Computed values

Compound & Space group & System & Functional & Remark & Result & measured \\
\hline
NpOs2 & Fd-3m & - & PBEsol+SOC & - & DOS within ~0.2 eV of E$_F$ 1.845 states/eV per atom; maximum atom-resolved spin moment 2.379 μB; highest atom-resolved orbital moment m$_L$ in absolute value 1.990 μB & ordered moment 0.4 μB (polycrystal, for Np, Mössbauer hyperfine field) \\
rokühnite (H$_4$FeO$_2$Cl$_2$) & - & +3% strain applied along the [001] axis & B3LYP & doubtful & calculated bandgap energy 3.31 eV & - \\
Ba4Mg3Zn & P4/mmm & - & r2SCAN+SOC & - & average volume per atom 39.7 Å^3/atom & - \\
rock salt VN & Fm$\bar{3}$m & pressurized to 4 GPa & DFT-PBEsol & - & average volume per atom 8.4 Å^3/atom & VN (Fm-3m) at ambient pressure: volume 8.77 Å³/atom (diffraction) \\
C$_{12}$H$_{14}$Cl$_4$N$_4$O$_2$Pt & P$\bar{1}$ & pressurized to 6 GPa & r2SCAN+D3(BJ) & - & electron band mass 2.31 m₀ & - \\
HgZn$_5$Se$_2$Te$_4$ & P3m1 & - & AM05 & - & formation energy -0.41 eV per atom & - \\
HgVC4N4S4 & I-4 & - & DFT-r2SCAN & - & maximum atom-resolved spin moment 1.508 μB & - \\
Cs$_4$HClBr$_2$ & P2/m & - & DFT-r2SCAN & - & formation energy -1.67 eV per atom & - \\
Ca$_2$LaPt$_2$PdGa$_3$ & Amm2 & pressurized to 6 GPa & DFT-r2SCAN & - & DOS within ~0.2 eV of E$_F$ 0.507 states/eV per atom & - \\
Ir3Cu & I4/mmm & - & DFT-PBEsol & - & DOS within ~0.2 eV of E$_F$ 0.958 states/eV per atom; average Fermi velocity 4.086 10⁵ m/s & - \\
FeCo$_2$PtNi$_4$ & Pmmm & - & DFT-r2SCAN & - & formation energy -0.09 eV per atom & - \\
Co$_3$GaAl$_2$ & I4/mmm & I4/mmm-type order, 67% pairs of dissimilar atoms & SCAN & doubtful: it includes the strain energy of another functional's geometry & configurational energy (P4/mmm ordering taken as zero) -3.768 meV atom⁻¹ & - \\
Mo₃RuIrPt & Amm2 & uniaxial [001] strain of +2.4% & DFT-r2SCAN & doubtful & energy relative to the unstrained structure 8.275 meV atom⁻¹ & - \\
ZnHg$_3$Se$_2$Te$_2$ & Cmm2 & - & PET-MAD-S 1.6+D3(BJ) (machine-learned potential) & - & formation energy -0.32 eV per atom & - \\
TiSnZrS$_6$ & P$\bar{3}$1c & - & r2SCAN+rVV10 & - & formation energy -1.27 eV per atom & - \\
Mg$_3$NiAu$_2$ & P4/mmm & - & LAK & doubtful: it includes the strain energy of another functional's geometry & formation energy -0.35 eV per atom & - \\
La$_4$Ti$_3$O$_{12}$ & R$\bar{3}$ & - & DFT-HSE06 & - & cell length a 5.545 Å; unit-cell edge length c 26.16 Å; theoretical density 6.373 g/cm3; mean nearest-neighbour distance 2.012 Å & a = 5.561, c = 26.24 Å (neutron powder diffraction refinement) \\
K$_2$AgAuTe$_2$ & P$\bar{6}$m2 & - & DFT-HSE06 & without LO-TO splitting & highest Γ-point phonon frequency 146 cm^-1 & - \\
TiNiZn$_4$Cd$_2$ & P4/mmm & lattice fixed to that of MnNiZn$_4$Cd$_2$ & WC & - & DOS within ~0.2 eV of E$_F$ 0.377 states/eV per atom & - \\
BaSn$_7$P$_{10}$ & P1 & - & DFT-HSE06 & - & calculated smallest valence-to-conduction band gap at the same k-point 1.734 eV & - \\
Fe4As3PSe4 & P-1 & P-1 order with 50% unlike pairs & MACE-MPA-0 (machine-learned potential) & - & formation energy -0.33 eV per atom & - \\
ZnInGaSe$_3$Te & P1 & P1-type order, 67% pairs of dissimilar atoms & DFT-PBEsol & - & harmonic mean of the directional hole effective masses 0.234 m₀; E$_{rel}$ (reference: P1 ordering, 100% unlike pairs) 5.615 meV atom⁻¹ & - \\
Li8SnSiO8 & Amm2 & - & GW (G0W0 from r2SCAN) & - & calculated smallest valence-to-conduction band gap at the same k-point 6.422 eV & - \\
Rb$_2$AgTlF$_6$ & C2/m & -2% strain applied along the [100] axis & DFT-HSE06 & - & calculated smallest valence-to-conduction band gap at the same k-point 2.667 eV; energy relative to the unstrained structure 0.856 meV atom⁻¹; axial stress under uniaxial loading (tensile positive) -0.606 GPa & - \\
Mn4NiIn5 & P4/mmm & - & v2-sregTM & - & DOS within ~0.2 eV of E$_F$ 0.673 states/eV per atom; spin polarization near the Fermi level -44.38 %; maximum atom-resolved spin moment 3.502 μB & - \\
MgLa3O & Pm-3m & -2% uniaxial strain along [001] & DFT-HSE06 & - & DOS within ~0.2 eV of E$_F$ 0.548 states/eV per atom & - \\
MgY2Ag & P4mm & - & DFT-HSE06 & doubtful: it includes the strain energy of another functional's geometry & formation energy -0.14 eV per atom & - \\
Zr$_3$CN$_2$ & P$\bar{3}$m1 & - & PET-OMat-S (machine-learned potential) & without LO-TO splitting & highest Γ-point phonon frequency 664 cm^-1 & - \\
Cu$_2$FeGeSe$_4$ & Pmn2$_1$ & - & DFT-PBEsol & not the ground state & magnetization M 0.47 μB/atom & - \\
SnCd2STe2 & C2/m & - & DFT-PBEsol & - & formation energy -0.33 eV per atom & - \\
TlTeS & P2$_1$/c & - & MVS & doubtful: so small a gap may close between the k-points & strong-absorption onset (α = 10 μm⁻¹) 1.996 eV; reflectance R at λ = 589 nm 36.80 %; refractive index n (λ = 589 nm) 3.973; imaginary part of the refractive index at 589 nm 0.642; refractive index n (λ = 193 nm) 1.740; imaginary part of the refractive index at 193 nm 1.673 & - \\
SnGe$_4$Se$_2$Te$_3$ & R3m & - & DFT-PBEsol & - & formation energy -0.17 eV per atom & - \\